HgSTe4 (Pmmn) by DFT (PBEsol) → softest optical mode frequency at q = 0 (negative if unstable) -43.90 cm^-1
ordered Cd0.5Zn0.5S (Cm), ε = +1% along [001], all other strain components zero by DFT (PBEsol) → average nearest-neighbor distance 2.378 Å, shortest S–X distance (X in the first shell) 2.325 Å, longest S bond length in the first coordination shell 2.526 Å
MgGeN2 (P3m1) by DFT (PBEsol) → C44 53.75 GPa
rock-salt InSb (Fm-3m), uniaxially strained by -0.5% along [111] by DFT (r2SCAN) → cell volume per atom 28.2 Å³ per atom; vs observed: unstrained InSb (F-43m): volume 34.12 Å³/atom (diffraction)
orthorhombic PtSi (Pnma), +3% uniaxial strain along [100] by DFT (PBE) → cell volume per atom 15.5 Å³ per atom; vs observed: unstrained PtSi (Pnma): volume 14.79 Å³/atom (diffraction)
w-BN (P6_3mc), uniaxially strained by -3% along [11-20] by PET-OMAD-S (machine-learned potential) → cell volume per atom 5.7 Å³ per atom; vs observed: unstrained BN (F-43m): volume 5.91 Å³/atom (diffraction)
B2 PdMn by DFT (PBEsol) → a 3.050 Å, calculated density 9.445 g/cc, average nearest-neighbor distance 2.641 Å, shortest Pd–X distance (X in the first shell) 2.641 Å, longest Pd bond length in the first coordination shell 2.641 Å; vs observed: a = 3.16 Å (β, CsCl type, approximate)
TaNbS5 (Pmn2_1) by DFT (PBE) → enthalpy of formation -0.72 eV atom⁻¹
ordered InAs0.5Sb0.5 (P3m1), at 4.5 GPa by AM05 → softest optical mode frequency at q = 0 (negative if unstable) 20.22 cm^-1
VMoI6 (P-31m) by PET-OMat-S (machine-learned potential) (remark: doubtful: it includes the strain energy of another functional's geometry) → enthalpy of formation -0.48 eV atom⁻¹
Pt2GaSb (Pmn2_1) by DFT (PBEsol) → calculated density 13.66 g/cc, average nearest-neighbor distance 2.583 Å, a 3.825 Å, b 6.009 Å, cell parameter along the c axis 6.152 Å, ⟨d⟩ from the Pt site to its 10 NNs 2.817 Å
Mg6ZnS7 (R-3m), -2% uniaxial strain along [0001] by DFT (PBEsol) → theoretical VBM–CBM gap 1.80 eV
ordered Cd0.5Zn0.5O (R3m) by DFT (PBE) → a 3.428 Å, cell parameter along the c axis 17.23 Å, calculated density 5.962 g/cc, average nearest-neighbor distance 2.049 Å
ScNiP (F-43m) by DFT (PBEsol) → enthalpy of formation -1.11 eV atom⁻¹
MnNi3O4 (P2/m) by DFT (PBEsol) → a 2.974 Å, b 5.872 Å, cell parameter along the c axis 4.162 Å, calculated density 6.741 g/cc, average nearest-neighbor distance 2.075 Å, β angle of the conventional unit cell 90.21 °
Ni2InSn (Fm-3m), (001) plane strained biaxially by -1% by DFT (PBE) → DOS within ~0.2 eV of E_F 0.336 states/eV per atom, ⟨v_F⟩ 7.748 10⁵ m/s, strain-induced change in total energy 1.385 meV per atom
mohite (Cu2SnS3), (001) plane strained biaxially by +2% by DFT (PBEsol) → a 6.737 Å, b 11.66 Å, cell parameter along the c axis 6.556 Å, calculated density 4.704 g/cc, average nearest-neighbor distance 2.318 Å, shortest Cu–X distance (X in the first shell) 2.288 Å; vs observed: Cu2SnS3 (Cc): a = 6.66, b = 11.54, c = 6.66 Å (powder, XRD, on the paper's own axes); unstrained Cu2SnS3 (monoclinic, Cc): density 4.708 g/cm³ (X-ray density)
rhombohedral Sb (R-3m), ε = +1.5% along [0001], all other strain components zero by DFT (PBE) → average nearest-neighbor distance 2.955 Å, shortest Sb–X distance (X in the first shell) 2.955 Å, longest Sb bond length in the first coordination shell 2.955 Å
SnPbGe2 (R3m), +0.5% uniaxial strain along [0001] by revPBE → DOS within ~0.2 eV of E_F 0.112 states/eV per atom
Pb3S2Se (I4/mmm), -0.5% biaxial strain in the (001) plane by DFT (PBEsol) (remark: without LO-TO splitting) → ω_max(Γ) 182 cm^-1
Lu2Si2O7 (C2/m), at the lattice parameters of In2Si2O7 by DFT (PBE) → m_e* 0.46 m0
B2 AuCd (Pm-3m), +2.4% biaxial strain in the (001) plane by DFT (r2SCAN) (remark: without LO-TO splitting) → ω_max(Γ) 115 cm^-1
MnFe2Pt2Ni7 (Pmmm), uniaxially strained by +1% along [001] by PET-OMat-S (machine-learned potential) → strain-induced change in total energy 0.566 meV per atom, σ (uniaxial, tension positive) 1.528 GPa
Hf2SnSiO8 (I-4m2), +4.5% biaxial strain in the (100) plane by DFT (r2SCAN) → cell parameter along the c axis 6.665 Å, calculated density 6.930 g/cc, average nearest-neighbor distance 1.851 Å, shortest Sn–X distance (X in the first shell) 1.948 Å, longest Sn bond length in the first coordination shell 1.957 Å, strain along the (100) plane normal -3.255 %
ordered In0.5Ga0.5S, nanosheet, at the lattice parameters of InGaSe2 by HSE03 → theoretical minimum direct band gap 2.244 eV
MoTiN2 (P4/mmm) by r²SCAN+rVV10 → theoretical VBM–CBM gap 0.00 eV
monoclinic AlNbO4, (001) plane strained biaxially by -4.5% by DFT-LDA → theoretical minimum direct band gap 3.769 eV
Co6Pd (C2/m), (100) plane strained biaxially by -1% by DFT (PBEsol) → DOS within ~0.2 eV of E_F 1.060 states/eV per atom, spin polarization near the Fermi level -71.91 %, maximum site-projected spin moment 1.690 μ_B, strain-induced change in total energy 2.164 meV per atom, mean in-plane normal stress in the tension-positive convention -3.111 GPa
ordered AlAs0.5Sb0.5 (R3m), shear strain of +1.2% between the [0001] and [1-100] directions by DFT (PBEsol) → average nearest-neighbor distance 2.517 Å, shortest As–X distance (X in the first shell) 2.466 Å, longest As bond length in the first coordination shell 2.532 Å
RuO2 (Pa-3) by MACE-MPA-0 (machine-learned potential) → cell volume per atom 10.0 Å³ per atom; vs observed: RuO2 (P42/mnm): volume 10.46 Å³/atom (diffraction)
Be3CdO4 (Pm), (001) in-plane biaxial strain of +3%, no out-of-plane cell relaxation by DFT (PBEsol) → strain-induced change in total energy 17.61 meV per atom, mean in-plane normal stress in the tension-positive convention 9.695 GPa
ReBiO4 (Cmcm), uniaxially strained by -3% along [001] by PET-MAD-S 1.6 (machine-learned potential) → cell volume per atom 13.0 Å³ per atom; vs observed: unstrained ReBiO4 (Cmcm): volume 13.20 Å³/atom (diffraction)